First-principles data

## MoSi2-type Hf2Cu (space group I4/mmm), +1.2% uniaxial strain along [001]
PBEsol results
remark: without LO-TO splitting
highest phonon wavenumber at q = 0 (without LO–TO splitting): 159 cm^-1

## PtAu (space group P-6m2), +1% uniaxial strain along [0001]
PET-OMat-S (machine-learned potential) results
volume: 16.8 Å³ per atom

## BiInO3 (bismuth indate) (space group Pnma)
PBE+D3 results
volume: 14.3 Å³ per atom
experiment: volume = 13.99 Å³/atom (diffraction)

## Li2TiGeO5 (space group P4/nmm), at 15 GPa
PBEsol results
cell parameter a: 6.534 Å
cell parameter along the c axis: 4.013 Å
volumetric mass density: 4.155 g/cc
average distance from each atom to its closest neighbor: 1.768 Å
smallest first-neighbour distance of germanium: 1.726 Å
maximum first-shell Ge–neighbour separation r_max: 1.726 Å
experiment: Li2TiGeO5 (P4/nmm) at ambient pressure: a = 6.611, c = 4.437 Å (X-ray powder diffraction)

## Bi2O3 (bismuth oxide) (space group P-3m1)
PBE+D3(BJ) results
harmonic mean of the directional hole effective masses: 1.125 mₑ

## HfSnS3Se, sheet
r2SCAN results
remark: doubtful: it includes the strain energy of another functional's geometry
formation energy per atom: -1.06 eV/atom

## SrCaPt3O8 (space group R3m)
SevenNet-0 (machine-learned potential) results
remark: without LO-TO splitting
highest phonon wavenumber at q = 0 (without LO–TO splitting): 582 cm^-1

## SrTiO3 (strontium titanate) (space group P4mm), +0.8% biaxial strain in the (001) plane
rigid-ion Morse (force field) results
remark: without LO-TO splitting
highest phonon wavenumber at q = 0 (without LO–TO splitting): 692 cm^-1
experiment: unstrained SrTiO3 (cubic perovskite, Pm-3m): highest zone-centre phonon = 546.1 cm⁻¹ (single crystal, 300 K, FTIR reflectivity)

## Ru7Co (space group Cmmm), on the lattice of Fe7Co
PBEsol results
average distance from each atom to its closest neighbor: 2.363 Å
average distance from the Ru site to its 8 nearest neighbors: 2.436 Å

## B3 aluminum phosphide, -2% biaxial strain in the (110) plane
PET-OMat-S (machine-learned potential) results
remark: without LO-TO splitting
highest phonon wavenumber at q = 0 (without LO–TO splitting): 445 cm^-1
experiment: unstrained AlP (F-43m): zone-centre TO phonon = 13.2 THz

## GeSi2 (space group P-3m1), +1% biaxial strain in the (0001) plane
Tersoff (force field) results
lowest zone-center optical phonon frequency (negative if imaginary): 110.8 cm^-1

## GdHgAl (space group P63/mmc)
PBE results
theoretical VBM–CBM gap: 0.00 eV

## SnSi2 (space group I4/mmm)
PBEsol results
D(E) averaged from about 0.2 eV below to about 0.2 eV above E_F: 0.479 states/eV per atom

## HfWVC3 (space group P-3m1), P-3m1 order with 33% unlike pairs
r2SCAN+SOC results
remark: doubtful: it includes the strain energy of another functional's geometry
formation energy per atom: -0.48 eV/atom

## ReFePtNi (space group Pmmm)
SevenNet-l3i5 (machine-learned potential) results
remark: not the ground state; doubtful: it relaxed to a cell whose proportions differ from the given one's by over 8%
lowest zone-center optical phonon frequency (negative if imaginary): -77.77 cm^-1

## CdHgPCl (space group Pmm2), +1.2% biaxial strain in the (010) plane
MACE-MPA-0 (machine-learned potential) results
E_strain: 1.299 meV atom⁻¹
average in-plane stress (tensile positive): 0.571 GPa